First-principles data

compound & space group & system & measured & functional & result \\
\hline
WS₂ & - & sheet, -1% biaxial strain in its plane & - & SevenNet-0+D3(BJ) (machine-learned potential) & min. optical phonon freq. at Γ (imag. as negative) 217.1 1/cm \\
SnSiO₄ & #216 & - & - & PBEsol & min. optical phonon freq. at Γ (imag. as negative) -123.9 1/cm \\
CsICl₂ & #166 & - & refractive index 1.611 (at 589 nm, in the basal plane, grain immersion in white light) & LDA & min. optical phonon freq. at Γ (imag. as negative) 53.69 1/cm; ε_∞ (isotropic average) 3.888; polarization-averaged long-wavelength refractive index 1.972; Δn (n_e − n_o) 0.507 \\
ThTc₂Si₂ & #139 & +1.6% biaxial strain in the (001) plane, other dimensions held & - & SevenNet-l3i5 (machine-learned potential) & min. optical phonon freq. at Γ (imag. as negative) 58.00 1/cm \\
InTe & - & sheet, +1% biaxial strain in its plane & - & PW91 & min. optical phonon freq. at Γ (imag. as negative) 32.73 1/cm \\
Si₅Ge₃ & #215 & at 0.5 GPa & - & PET-MAD-S 1.6 (machine-learned potential) & min. optical phonon freq. at Γ (imag. as negative) 110.6 1/cm \\
TaTiMo2 & P2/m & - & - & EAM (force field) & min. optical phonon freq. at Γ (imag. as negative) 104.1 1/cm \\
PbGe3 & P-6m2 & - & - & MACE-MPA-0 (machine-learned potential) & min. optical phonon freq. at Γ (imag. as negative) 24.49 1/cm \\
AsI₃ & #162 & - & AsI3 (R-3): electronic permittivity 4.8 (in the basal plane); AsI3 (hexagonal, R-3): refractive index 2.23 (at 589 nm, along c, approximate) & PBE+D3(BJ) & min. optical phonon freq. at Γ (imag. as negative) 42.85 1/cm; ε_∞ (isotropic average) 8.509; polarization-averaged long-wavelength refractive index 2.917 \\
TaWMoN₃ & #146 & +1.5% biaxial strain in the (0001) plane, other dimensions held & - & r²SCAN & min. optical phonon freq. at Γ (imag. as negative) 137.1 1/cm \\
Al₄Ta₃C₆ & #166 & - & - & PET-OMat-S (machine-learned potential) & min. optical phonon freq. at Γ (imag. as negative) 68.16 1/cm \\
PbTiO3 & R3m & - & - & PBE & min. optical phonon freq. at Γ (imag. as negative) 64.48 1/cm \\
HgZn₃S₄ & #115 & +1.2% biaxial strain in the (001) plane & - & Stillinger-Weber (force field) & min. optical phonon freq. at Γ (imag. as negative) 52.33 1/cm \\
Ru4Pb3Si & R3 & - & - & PET-OMat-S (machine-learned potential) & min. optical phonon freq. at Γ (imag. as negative) 51.95 1/cm \\
GaSb & #123 & - & - & PET-OMAD-S (machine-learned potential) & min. optical phonon freq. at Γ (imag. as negative) 46.20 1/cm \\
tetragonal MoSi₂ & - & +1.5% biaxial strain in the (110) plane, other dimensions held & - & PBE & min. optical phonon freq. at Γ (imag. as negative) 240.6 1/cm \\
WSSe & - & sheet & - & WC & min. optical phonon freq. at Γ (imag. as negative) 195.4 1/cm \\
wurtzite GaP & P63mc & - & - & PBE+D4 & min. optical phonon freq. at Γ (imag. as negative) 72.04 1/cm \\
KCdSb & #129 & +3% biaxial strain in the (001) plane, other dimensions held & - & WC & min. optical phonon freq. at Γ (imag. as negative) 38.35 1/cm \\
Zn₄GeSiO₈ & #82 & - & - & MACE-MPA-0 (machine-learned potential) & min. optical phonon freq. at Γ (imag. as negative) 92.81 1/cm \\
InBPAs & #160 & - & - & PBEsol & min. optical phonon freq. at Γ (imag. as negative) 66.65 1/cm \\
NaLaZr₂O₆ & #44 & - & - & SevenNet-0 (machine-learned potential) & min. optical phonon freq. at Γ (imag. as negative) -41.23 1/cm \\
InGa₄AlN₆ & #156 & - & - & SevenNet-l3i5 (machine-learned potential) & min. optical phonon freq. at Γ (imag. as negative) 63.59 1/cm \\
Ge₃Si & #115 & - & - & r²SCAN & min. optical phonon freq. at Γ (imag. as negative) 95.30 1/cm \\